Calculated properties

At the r2SCAN meta-GGA level, Hg₂Zn₂OF₆ (space group Fd-3m) shows a V/N of 12.9 Å3/atom. When Hg2Zn2OF6 (Fd-3m) is measured, the volume is 12.54 Å³/atom (diffraction).
At the r2SCAN+rVV10 level, tritin octafluoride (space group P2₁/c) shows a V/N of 15.0 Å3/atom.
According to r2SCAN+rVV10, AgGaGeSe₄ (space group I-4) has a V/N of 25.4 Å3/atom.
According to r2SCAN meta-GGA, SrAl₂(P₂O₇)₂ (space group P-1) has a V/N of 11.4 Å3/atom.
According to r2SCAN+U, Sr4Mn3Ge3O15 (space group P63/m) has a V/N of 13.4 Å3/atom. In experiments on it, the volume is 13.28 Å³/atom (293 K, diffraction).
According to r2SCAN meta-GGA, Nb5Se4 (space group I4/m) has a V/N of 18.9 Å3/atom.
At the r2SCAN meta-GGA level, Ba₄Mg(CN₂)₄F₂ (space group P2₁/c) shows a V/N of 15.1 Å3/atom.
At the r2SCAN meta-GGA level, Mg2Ta2O7 (space group P-1) shows a V/N of 12.6 Å3/atom.
At the r2SCAN meta-GGA level, NbVO₅ (space group P4/nmm) shows a V/N of 13.4 Å3/atom.
According to r2SCAN meta-GGA, chalcopyrite Ga₂AsP (space group I-42d) has a V/N of 21.4 Å3/atom.
According to r2SCAN meta-GGA, SrPdPt2O6 (space group Cmmm) has a V/N of 12.3 Å3/atom.
At the r2SCAN meta-GGA level, Ag₆Te₂Se (space group C2/m) shows a V/N of 23.6 Å3/atom.
According to r2SCAN+U, ferrous titanate (space group Cc) has a V/N of 10.5 Å3/atom. In the lab, FeTiO3 (R-3) shows a volume of 10.53 Å³/atom (diffraction).
At the r2SCAN meta-GGA level, InCrO₄F (space group C2/m) shows a V/N of 15.6 Å3/atom.
According to r2SCAN meta-GGA, NaBa₃AuO₆ (space group R-3c) has a V/N of 16.2 Å3/atom.
According to r2SCAN meta-GGA, Cu(AsF₆)F (space group Imma) has a V/N of 14.0 Å3/atom.
According to r2SCAN meta-GGA, LiPF6 (space group R-3) has a V/N of 10.7 Å3/atom.
According to r2SCAN meta-GGA, BaGd₂Sc₂O₇ (space group P4₂/mnm) has a V/N of 13.9 Å3/atom.
At the r2SCAN+rVV10 level, La2Te5 (space group Cmcm) shows a V/N of 32.1 Å3/atom.
According to r2SCAN meta-GGA, LaWO₄Cl (space group Pnma) has a V/N of 16.0 Å3/atom.
At the r2SCAN meta-GGA level, CrVO4-type indium(III) phosphate shows a V/N of 12.2 Å3/atom. In the lab, InPO4 (Cmcm) shows a volume of 11.75 Å³/atom (diffraction).
At the r2SCAN+rVV10 level, Ag2ZnSnTe3S (space group Cm) shows a V/N of 29.1 Å3/atom.
At the r2SCAN+U level, LiTiSi₂O₆ clinopyroxene (space group C2/c) shows a V/N of 10.7 Å3/atom.
According to r2SCAN+rVV10, SbSe₂ (space group C2/m) has a V/N of 27.4 Å3/atom.
At the r2SCAN meta-GGA level, Ti₄C₃O (space group Cmmm) shows a V/N of 10.0 Å3/atom.
At the r2SCAN meta-GGA level, HfZr₃O₈ (space group P-1) shows a V/N of 11.7 Å3/atom.
At the r2SCAN meta-GGA level, SrSbF5 (space group P21/c) shows a V/N of 16.4 Å3/atom. Experimentally, SrSbF5 (Pbcm) has a volume of 15.55 Å³/atom (diffraction).
At the r2SCAN+rVV10 level, AgCd₂GaSe₄ (space group I-42m) shows a V/N of 26.4 Å3/atom.
According to r2SCAN+U, BaLa₂NiO₅ (space group Immm) has a V/N of 15.5 Å3/atom.
At the r2SCAN+rVV10 level, Sb₂SeS₂ (space group R-3m) shows a V/N of 25.3 Å3/atom.
According to r2SCAN meta-GGA, Mg4B6O12Se (space group I-43m) has a V/N of 10.0 Å3/atom.
At the r2SCAN meta-GGA level, Ti₃Si (space group P4₂/n) shows a V/N of 16.4 Å3/atom.